SrAsP2 (P-1) (on the lattice of BaAsP2) was studied in hybrid DFT (HSE06), where its calculated bandgap equals 1.24 eV.
hcp copper ((0001) biaxial strain, ε = +3%) was studied in sX-LDA, where its calculated bandgap equals 0.00 eV. Experiment gives unstrained Cu (phase not stated) a band gap of 0 eV (a metal, no gap).
Ag4WO5 (I4/m) (+2% biaxial strain in the (001) plane) was studied in GAM, where its calculated bandgap equals 0.51 eV.
Within hybrid DFT (HSE06), hexagonal delafossite CuO2Sc (+1.5% axial strain in the [0001] direction) is found to have a calculated bandgap of 3.73 eV. Measurements on unstrained CuO2Sc (phase not stated) find an optical gap of 3.3 eV.
scandium sesquioxide (Sc2O3) (R-3) was studied in DFT-PBEsol, where its calculated bandgap equals 4.09 eV. As measured, Sc2O3 (Ia-3) has an optical gap of 5.65 eV (polycrystal, Tauc analysis of the UV absorption edge).
Within DFT-PBEsol, Mo4Ti3 (I4/mmm) (lattice fixed to that of V3Mo4) is found to have a calculated bandgap of 0.00 eV.
Within rVV10, S3SeTaW (P3m1) is found to have a calculated bandgap of 0.00 eV.
selenious anhydride (SeO2) (Pmc21) ((100) biaxial strain, ε = +0.75%) was studied in DFT (LDA), where its calculated bandgap equals 3.57 eV.
Within HSE12s, C2OTi3 (C2/m) is found to have a calculated bandgap of 0.00 eV.
CClN (I4mm) (at a pressure of 3 GPa) was studied in vdW-DF3-opt1, where its calculated bandgap equals 4.24 eV.
elemental selenium (Se) (Cmme) was studied in r2SCAN+rVV10, where its calculated bandgap equals 0.69 eV. Experimentally, Se (hexagonal selenium, P3121) has a band gap of 1.8 eV (quoted experimental value).
Within GW (G₀W₀@PBEsol), rock-salt vanadium(III) nitride (at a pressure of 16 GPa) is found to have a calculated bandgap of 0.00 eV. Experiment gives VN (NaCl type, Fm-3m) at ambient pressure a band gap of 0 eV (a metal, no gap).
AuCl3 (P21/c) (+1% biaxial strain in the (001) plane) was studied in HSE06@PBE, where its calculated bandgap equals 2.49 eV.
monoclinic aluminum orthoniobate (+1.5% shear deformation between [100] and [010]) was studied in DFT-PBEsol, where its calculated bandgap equals 3.57 eV.
BiNa2S2ScSe2 (P2/m) was studied in DFT (LDA), where its calculated bandgap equals 1.50 eV.
Within DFT-PBEsol, Al3GaP2Sb2 (Cm) is found to have a calculated bandgap of 0.39 eV.